First-principles data

When Ba3SrGa4Si4 in P-6m2 is calculated with PET-MAD-S 1.6 (machine-learned potential) (remark: without LO-TO splitting), the highest Γ-point phonon frequency is 355 cm-1. We ran DFT-LDA on BiIn4Sb3 in I4mm (pressurized to 2 GPa) (remark: without LO-TO splitting) and found that its highest Γ-point phonon frequency is 150 cm-1. We ran DFT (PBEsol) on full-Heusler InNi2Zr (remark: without LO-TO splitting) and found that its highest Γ-point phonon frequency is 202 cm-1. We ran DFT (PBEsol) on AgFeSr2O6 in R-3 (remark: without LO-TO splitting) and found that its highest Γ-point phonon frequency is 602 cm-1. We ran DFT (PBEsol) on AlGaInP3 in Cm (remark: without LO-TO splitting) and found that its highest Γ-point phonon frequency is 424 cm-1. When PbSiS2Se2 in C2 is calculated with PET-OMat-S (machine-learned potential) (remark: without LO-TO splitting), the highest Γ-point phonon frequency is 512 cm-1. We ran DFT-LDA on Cu2Hf in P6/mmm (+2.25% (0001) biaxial strain) (remark: without LO-TO splitting) and found that its highest Γ-point phonon frequency is 227 cm-1. When TaNaF6 in Fm-3m is calculated with B3PW91 (remark: without LO-TO splitting), the highest Γ-point phonon frequency is 704 cm-1. When Cu2Ta in P6_3/mmc is calculated with PET-OMat-S (machine-learned potential) (remark: without LO-TO splitting), the highest Γ-point phonon frequency is 229 cm-1. We ran WC on cubic MgRbCl3 (-1% (110) biaxial strain) (remark: without LO-TO splitting) and found that its highest Γ-point phonon frequency is 308 cm-1. When AuLiBa2As2 in P-6m2 (+1% (10-10) biaxial strain) is calculated with DFT (r2SCAN) (remark: without LO-TO splitting), the highest Γ-point phonon frequency is 342 cm-1. When La2O in P63mc is calculated with DFT (PBEsol) (remark: without LO-TO splitting), the highest Γ-point phonon frequency is 263 cm-1. We ran hybrid DFT (HSE06) on chalcopyrite GaCuS2 (ε_[110] = -2%, uniaxial) (remark: without LO-TO splitting) and found that its highest Γ-point phonon frequency is 369 cm-1. Experimentally, unstrained GaCuS2 (chalcopyrite, I-42d) has a highest zone-centre phonon of 372 cm⁻¹ (Raman spectroscopy). When MgLa2SnO6 in R-3 is calculated with r2SCAN+D3(BJ) (remark: without LO-TO splitting), the highest Γ-point phonon frequency is 693 cm-1. In the lab, MgLa2SnO6 (P21/c) shows a highest zone-centre phonon of 668.6 cm⁻¹ (powder, Raman). When Zn2Nb in Immm (at the lattice parameters of NbPd2) is calculated with DFT (r2SCAN) (remark: without LO-TO splitting), the highest Γ-point phonon frequency is 216 cm-1. When stannite SnCdCu2Te4 is calculated with PET-MAD-S 1.6 (machine-learned potential) (remark: without LO-TO splitting), the highest Γ-point phonon frequency is 181 cm-1. Experiment gives it a highest zone-centre phonon of 196 cm⁻¹ (powder, Raman). We ran DFT (r2SCAN) on ZnMg6S2Se5 in R3m (remark: without LO-TO splitting) and found that its highest Γ-point phonon frequency is 395 cm-1. We ran DFT (r2SCAN) on GeSi3O8 in P2/m (remark: without LO-TO splitting) and found that its highest Γ-point phonon frequency is 972 cm-1. When rhombohedral Ca3SiO5 in R3m (+1% strain along [0001], no Poisson relaxation) is calculated with DFT (r2SCAN) (remark: without LO-TO splitting), the highest Γ-point phonon frequency is 961 cm-1. We ran DFT (PBEsol) on CSi2 in C2/m (remark: without LO-TO splitting) and found that its highest Γ-point phonon frequency is 961 cm-1. We ran hybrid DFT (HSE06) on SrLaRu in Cmcm (remark: without LO-TO splitting) and found that its highest Γ-point phonon frequency is 128 cm-1. We ran PET-OMAD-S (machine-learned potential) on Cu2ZrHf in P4mm (remark: without LO-TO splitting) and found that its highest Γ-point phonon frequency is 203 cm-1. When perovskite MgKF3 in Pm-3m is calculated with DFT (PBEsol) (remark: without LO-TO splitting), the highest Γ-point phonon frequency is 469 cm-1. Experiment gives MgKF3 (Pm-3m) a highest zone-centre phonon of 457 cm⁻¹ (at room temperature, by far-infrared reflectivity, on a single crystal). When anti-rutile Ti2N (ε_[110] = +1.5%, uniaxial) is calculated with DFT (PBEsol) (remark: without LO-TO splitting), the highest Γ-point phonon frequency is 658 cm-1. When SrYAuS3 in Cmcm is calculated with DFT (PBEsol) (remark: without LO-TO splitting), the highest Γ-point phonon frequency is 304 cm-1. When ZnHgBe2S4 in P3m1 is calculated with DFT (r2SCAN) (remark: without LO-TO splitting), the highest Γ-point phonon frequency is 617 cm-1. We ran MACE-MPA-0 (machine-learned potential) on NiVEuAs2 in I-4m2 (remark: doubtful: it relaxed to a cell whose proportions differ from the given one's by over 8%; without LO-TO splitting) and found that its highest Γ-point phonon frequency is 278 cm-1. When Pt3Mo in R-3m is calculated with EAM (force field) (remark: without LO-TO splitting), the highest Γ-point phonon frequency is 181 cm-1. When AlRhMo in I4mm is calculated with hybrid DFT (HSE06) (remark: without LO-TO splitting), the highest Γ-point phonon frequency is 381 cm-1. We ran PET-MAD-S 1.6 (machine-learned potential) on Al2Ga3As4Sb in Cm (remark: without LO-TO splitting) and found that its highest Γ-point phonon frequency is 361 cm-1. When Mg2C3 in C2/m is calculated with DFT (r2SCAN) (remark: without LO-TO splitting), the highest Γ-point phonon frequency is 1731 cm-1. We ran hybrid DFT (HSE06) on RhMn2B2 in Cmmm (remark: without LO-TO splitting) and found that its highest Γ-point phonon frequency is 798 cm-1.